First-principles data

SevenNet-0 (machine-learned potential) gives ErHgSn (space group F-43m) a Hill shear modulus of 4.69 GPa, a VRH-averaged elastic modulus E of 13.73 GPa, a second-order elastic constant C11 of 66.16 GPa, a second-order elastic constant C12 of 59.47 GPa, a second-order elastic constant C44 of 5.89 GPa and a Poisson's ratio (Voigt–Reuss–Hill average) of 0.463. PET-OMat-S (machine-learned potential) predicts that Ti6FeTeS (space group P-6) has a Hill shear modulus of 54.02 GPa, a VRH-averaged elastic modulus E of 142.1 GPa, a second-order elastic constant C11 of 196.6 GPa, a second-order elastic constant C12 of 103.3 GPa, a second-order elastic constant C13 of 91.29 GPa and a second-order elastic constant C33 of 188.0 GPa. MACE-MPA-0+D3(BJ) (machine-learned potential) gives Bi4OSe4Te (space group Cm, No. 8) a Hill shear modulus of 12.27 GPa and a VRH-averaged elastic modulus E of 31.64 GPa. MACE-MPA-0 (machine-learned potential) gives Fe5Pt (space group Cmmm, No. 65) a Hill shear modulus of 76.08 GPa and a VRH-averaged elastic modulus E of 203.2 GPa. SevenNet-0 (machine-learned potential) gives CdZnGa4O8 (space group F-43m) a Hill shear modulus of 54.03 GPa, a VRH-averaged elastic modulus E of 146.1 GPa, a second-order elastic constant C11 of 204.6 GPa, a second-order elastic constant C12 of 144.0 GPa and a second-order elastic constant C44 of 79.54 GPa. MACE-MPA-0 (machine-learned potential) gives TiFe2SrO6 (space group R3, No. 146) a Hill shear modulus of 57.25 GPa, a VRH-averaged elastic modulus E of 152.8 GPa, a second-order elastic constant C11 of 261.7 GPa, a second-order elastic constant C12 of 130.4 GPa, a second-order elastic constant C13 of 95.47 GPa and a second-order elastic constant C33 of 230.5 GPa. MACE-MPA-0 (machine-learned potential) predicts that NbTa3O8 (space group C2/m) has a Hill shear modulus of 74.20 GPa, a VRH-averaged elastic modulus E of 201.3 GPa, a Poisson's ratio (Voigt–Reuss–Hill average) of 0.356, a longitudinal sound velocity vl (polycrystalline) of 6.155 km/s, a polycrystalline shear wave velocity of 2.910 km/s and an elastic Debye temperature θD of 425.1 K. Experimentally, Mg3Sb2 (P-3m1) has a shear modulus of 15.7 GPa (resonant ultrasound spectroscopy) and a Young's modulus of 41 GPa (approximate value). BLYP+D3(BJ) predicts that α-Mg3Sb2 has a Hill shear modulus of 23.54 GPa, a VRH-averaged elastic modulus E of 60.88 GPa, a second-order elastic constant C11 of 85.42 GPa, a second-order elastic constant C12 of 43.53 GPa and a second-order elastic constant C13 of 23.18 GPa. MACE-MPA-0 (machine-learned potential) predicts that Sn5MgO6 (space group Cm, No. 8) has a Hill shear modulus of 12.98 GPa, a VRH-averaged elastic modulus E of 35.17 GPa, a Poisson's ratio (Voigt–Reuss–Hill average) of 0.355, a longitudinal sound velocity vl (polycrystalline) of 3.312 km/s, a polycrystalline shear wave velocity of 1.569 km/s and an elastic Debye temperature θD of 197.9 K. PET-OMAD-S (machine-learned potential) gives LaPb3 (space group Pm-3m) a Hill shear modulus of 8.71 GPa, a VRH-averaged elastic modulus E of 24.53 GPa, a second-order elastic constant C11 of 47.96 GPa, a second-order elastic constant C12 of 42.83 GPa, a second-order elastic constant C44 of 18.48 GPa and a Poisson's ratio (Voigt–Reuss–Hill average) of 0.408. In experiments on AgBr (Fm-3m), the Young's modulus is 24.7 GPa, the Poisson's ratio is 0.401 (treated as isotropic solid) and the longitudinal speed of sound is 3.06 km/s (low temperature, LA phonon velocity near zone centre). In experiments on AgBr (rock salt, Fm-3m), the shear modulus is 8.89 GPa (298 K, Hill average of single-crystal constants, ultrasonic pulse). r2SCAN+D3(BJ)+SOC predicts that AgBr (space group F-43m, No. 216) has a Hill shear modulus of 1.37 GPa, a VRH-averaged elastic modulus E of 4.06 GPa, a total energy with respect to the NaCl-type structure of 64.94 meV/atom, a Poisson's ratio (Voigt–Reuss–Hill average) of 0.480, a longitudinal sound velocity vl (polycrystalline) of 2.638 km/s and a polycrystalline shear wave velocity of 0.512 km/s. DFT-PBE predicts that Nb3TaP4 (space group Pmm2, No. 25) (remark: doubtful) has a Hill shear modulus of 93.50 GPa, a VRH-averaged elastic modulus E of 241.3 GPa, a Poisson's ratio (Voigt–Reuss–Hill average) of 0.290, a longitudinal sound velocity vl (polycrystalline) of 6.462 km/s, a polycrystalline shear wave velocity of 3.513 km/s and an elastic Debye temperature θD of 463.2 K. PET-OMat-S (machine-learned potential) gives Ga3In4P6As (space group R3m, No. 160) a Hill shear modulus of 34.69 GPa, a VRH-averaged elastic modulus E of 87.66 GPa, a second-order elastic constant C11 of 111.0 GPa, a second-order elastic constant C12 of 37.53 GPa, a second-order elastic constant C13 of 32.13 GPa and a second-order elastic constant C33 of 130.4 GPa. SevenNet-l3i5 (machine-learned potential) gives Zn2Hg3CdTe6 (space group P3m1, No. 156) a Hill shear modulus of 12.71 GPa, a VRH-averaged elastic modulus E of 34.10 GPa, a second-order elastic constant C11 of 51.70 GPa, a second-order elastic constant C12 of 30.06 GPa, a second-order elastic constant C13 of 23.13 GPa and a second-order elastic constant C33 of 68.00 GPa. PET-OMat-S (machine-learned potential) gives Li2GaAl3 (space group Pmmm) a Hill shear modulus of 21.26 GPa and a VRH-averaged elastic modulus E of 55.07 GPa. PET-OMAD-S (machine-learned potential) predicts that NbTaSe3 (space group P2_1/m, No. 11) has a Hill shear modulus of 43.29 GPa and a VRH-averaged elastic modulus E of 111.0 GPa.